Calculated properties

RbAg2SbS4 in P3_221 | PBE+D3 | a 6.609 Å | cell length c 16.611 Å; vs observed: a = 6.63, c = 16.7 Å (diffraction)
YbFe2O4 in R-3m | DFT-PBE | spin contribution to the Yb magnetic moment 0.46 Bohr magnetons | spin contribution to the Fe magnetic moment 3.32 Bohr magnetons | spin contribution to the O magnetic moment 0.16 Bohr magnetons